Computed values

We ran DFT-r2SCAN on 2H-copper scandium oxide (space group #194) and found that its density is 4.56 g/cm³.
We ran DFT-r2SCAN on Cu6HfLu5Si6 (space group #162) (no spin) and found that its density is 8.72 g/cm³, its cohesive energy is 5.06 eV/atom and its states at Fermi level is 0.476 per eV per atom.
When F17Ge2Lu3 (space group #2) is calculated with DFT-HSE06, the theoretical least direct gap is 7.73 eV.
We ran r²SCAN+rVV10 on AgCl6Cs2Sc (space group #225) and found that its net moment is 0.00 μB/atom.
When CaHf2Hg2Ta (space group #123) is calculated with DFT-r2SCAN, the density is 12.26 g/cm³, the energy above competing phases is 81 meV/atom, the cohesive energy is 4.15 eV/atom and the states at Fermi level is 0.79 per eV per atom.
When CaPdSb (space group #62) is calculated with DFT-PBE, the energy of formation is -0.93 eV/atom.
When CaPSY (space group #123) is calculated with DFT-HSE06, the theoretical band gap is 0.47 eV.
When InSe (rhombohedral, R3m) is measured, the density is 5.53 g/cm³. When InSe (indium monoselenide) (space group #140) is calculated with DFT-r2SCAN, the density is 5.69 g/cm³, the energy above competing phases is 114 meV/atom and the cohesive energy is 3.03 eV/atom.
We ran r²SCAN+rVV10 on AsRbSe2 (space group #9) and found that its change of the mean refractive index with pressure is 81.86 10⁻³ per GPa, its largest acousto-optic figure of merit for longitudinal sound is 250.3 10⁻¹⁵ s³/kg and its largest Brillouin figure n⁷p²/ρv is 3144.8 10⁻⁹ m² s/kg.
When Pt2CuIn (space group P4/mmm) is calculated with phonons alone in PBEsol, at 300 K, the mean free path of electrons at 300 K is 22.0 nm.
When rhombohedral cesium germanium bromide is calculated with r²SCAN with spin-orbit coupling, the share of the conduction edge's spins on one axis in r2SCAN is 50 %, the spin splitting at the conduction edge in r2SCAN is 1 meV, the split-off energy of the conduction edge in r2SCAN is 0.149 eV, the share of the valence edge's spins on one axis in r2SCAN is 50 % and the spin splitting at the valence edge in r2SCAN is 7 meV.
When Ag2Li2Pd (space group #166) is calculated with DFT-r2SCAN, the resistivity at 300 K of a square wire 8 nm wide in r2SCAN is 7.1 μΩ cm.
When AsNaZn (space group #62) is calculated with HSE06+D3, the theoretical least direct gap is 1.44 eV and the density is 4.96 g/cm³.
We ran DFT-PBEsol on Ra2CuAsF2 (space group P63/mmc) and found that its energy of formation is -2.18 eV/atom.
Measurements on MgGeO3 (phase not stated) find a formation enthalpy of -1208.3 kJ/mol (298 K). When MgGeO3 (magnesium metagermanate) (space group #73) is calculated with DFT-r2SCAN, the energy of formation is -2.26 eV/atom.
When AcGaO6Te (space group #149) is calculated with DFT-HSE06, the theoretical band gap is 4.83 eV.
We ran DFT-r2SCAN on AlLi3 (space group #225) and found that its volume is 17.0 Å³/atom.
We ran DFT-r2SCAN on LiMoSc2Si2 (space group #11) and found that its theoretical band gap is 0.00 eV.
When AlCl3NS (space group #12) is calculated with HSE06+D3, the net moment is 0.00 μB/atom.
We ran DFT-PBEsol on HfPt5Si (space group #123) and found that its energy of formation is -0.99 eV/atom.
When BLaNRu (space group #129) is calculated with DFT-r2SCAN, the volume is 14.1 Å³/atom.
When rhombohedral bismuth triiodide (space group #148) is calculated with HSE06+D3, the net moment is 0.00 μB/atom.
When NaOH (sodium hydroxide) (space group #31) is calculated with DFT-r2SCAN, the energy above competing phases is 45 meV/atom.
When Br3InPb (space group #161) is calculated with DFT-HSE06, the theoretical band gap is 3.15 eV.
We ran r²SCAN+rVV10 on KAu3S2 (space group P-3m1) and found that its density is 7.55 g/cm³, its energy above competing phases is 27 meV/atom and its cohesive energy is 3.52 eV/atom.
In experiments on Br5Cs2ISn2 (alloy, Pm-3m), the band gap is 1.71 eV (diffuse reflectance). When Br5Cs2ISn2 (space group #127) is calculated with r²SCAN+rVV10, the theoretical least direct gap is 0.63 eV.
We ran optB86b-vdW on INbSe (space group #216) (remark: the magnetic order is undecided) and found that its net moment is 0.17 μB/atom.
We ran DFT-PBEsol on IO5Pa (space group #33) and found that its volume is 13.4 Å³/atom.
We ran phonons alone in PBEsol, at 300 K on LiSr2NiN2 (space group Pmmm) and found that its mean free path of electrons at 300 K is 62.0 nm.
We ran DFT-HSE06 on Br6Cs2CuSc (space group #225) and found that its theoretical band gap is 3.47 eV.
When AuBa2Tl (space group #123) is calculated with DFT-r2SCAN, the density is 8.00 g/cm³, the energy above competing phases is 35 meV/atom, the cohesive energy is 3.02 eV/atom and the states at Fermi level is 0.70 per eV per atom.
We ran DFT-PBEsol on LaMg2Ni (space group Cmcm) and found that its coherence length without defects is 1656 nm, its product of λ and the phonons' mean square energy is 85 meV², its London penetration depth without defects is 73 nm and its logarithmic mean energy of the phonons that couple is 10.8 meV.